Within r²SCAN, Hf3Zr3FeSe2 in P31m (periodic 2/2 multilayer) is found to have a density of 9.941 g/cm³, a mean distance to the nearest neighbour of 2.711 Å, a lattice constant a of 7.518 Å, a lattice constant c of 6.981 Å, a mean distance from Hf to its 2 nearest neighbours of 2.712 Å and a mean distance from Zr to its 2 nearest neighbours of 2.684 Å.
La2TaNbO8 in Cm (2 + 2 superlattice) was studied in PBEsol, where its calculated band gap equals 3.03 eV.
Within PET-OMAD-S (machine-learned potential), Ti2Ta2C3 in C2/m is found to have a volume of 11.7 Å³/atom.
NbNi3 in P63/mmc was studied in r²SCAN, where its density equals 9.282 g/cm³, its mean distance to the nearest neighbour equals 2.498 Å, its lattice constant a equals 5.091 Å, its lattice constant c equals 4.287 Å and its mean distance from Nb to its 12 nearest neighbours equals 2.583 Å.
Within SCAN+rVV10, NbSeSH in R3m (periodic 1/1 multilayer) is found to have a formation energy of -0.94 eV/atom.
Within r²SCAN, ordered InSb0.25As0.5P0.25 in Pm (periodic 2/2 multilayer) is found to have a mean distance from Sb to its 4 nearest neighbours of 2.778 Å and a mean distance from P to its 4 nearest neighbours of 2.604 Å.
Within PET-OMat-S (machine-learned potential), NbIrSi in F-43m is found to have a volume of 17.6 Å³/atom. Experimentally, NbIrSi (Pnma) has a volume of 14.76 Å³/atom (diffraction).
HfTiGe in P4/mbm (1 + 1 superlattice) was studied in LDA, where its formation energy equals -0.64 eV/atom.